Calculated properties

According to r2SCAN meta-GGA, BaLaTiNbO6 [#215] has a volume per atom of 13.1 Å³/atom.
At the r2SCAN meta-GGA level, Ta5B2As [I4/mcm] shows a volume per atom of 14.1 Å³/atom.
According to r2SCAN+rVV10, BiSc2O5 [Cc] has a volume per atom of 12.8 Å³/atom.
At the r2SCAN meta-GGA level, Li4NbO5 [#1] shows a volume per atom of 9.4 Å³/atom.
According to HSE06 hybrid DFT, SrLaMnTaO6 [Pc] has a volume per atom of 13.2 Å³/atom.
According to r2SCAN+rVV10, ZrC2N4 [#41] has a volume per atom of 9.4 Å³/atom.
At the r2SCAN meta-GGA level, HoVO4 (holmium orthovanadate) [#125] shows a volume per atom of 11.5 Å³/atom. Measurements on HoVO4 (I41/amd) find a volume of 12.98 Å³/atom (diffraction).
At the r2SCAN+rVV10 level, HfW2O6 [#14] shows a volume per atom of 11.4 Å³/atom.
According to r2SCAN meta-GGA, NaMoRe2O6 [#2] has a volume per atom of 12.8 Å³/atom.
At the r2SCAN meta-GGA level, Ni3Ga2Ge [Pnma] shows a volume per atom of 13.2 Å³/atom.
At the r2SCAN meta-GGA level, HfMnSn2 [#55] (no spin) shows a volume per atom of 18.7 Å³/atom.
At the r2SCAN meta-GGA level, Hf2O3(CO3) [#150] shows a volume per atom of 12.0 Å³/atom.
According to r2SCANh, Ag4TeO5 [#87] has a volume per atom of 13.8 Å³/atom.
At the r2SCAN meta-GGA level, Lu2ScFe2Si3 [#63] shows a volume per atom of 17.0 Å³/atom.
At the r2SCAN meta-GGA level, Fe2Ta4O13 [#15] shows a volume per atom of 12.3 Å³/atom.
According to r2SCAN+rVV10, GeMo2O7 [#5] has a volume per atom of 11.8 Å³/atom.
At the r2SCAN meta-GGA level, Cs2Au2CdBi2 [C2/m] shows a volume per atom of 45.2 Å³/atom.
At the r2SCAN meta-GGA level, CrSi3 [Fddd] shows a volume per atom of 13.0 Å³/atom.
According to r2SCAN meta-GGA, SrW5Ge3 [#63] has a volume per atom of 18.2 Å³/atom.
At the r2SCAN meta-GGA level, GdFe5Al4 [Pmmm] shows a volume per atom of 14.4 Å³/atom.
At the r2SCAN meta-GGA level, VBN2 [#186] shows a volume per atom of 7.4 Å³/atom.
At the r2SCAN meta-GGA level, BaNi2Al [#67] shows a volume per atom of 24.4 Å³/atom.
At the r2SCAN meta-GGA level, SrCo2NbN3 [#129] shows a volume per atom of 12.4 Å³/atom.
According to r2SCAN+U, FeGaAlRhO6 [#146] has a volume per atom of 9.8 Å³/atom.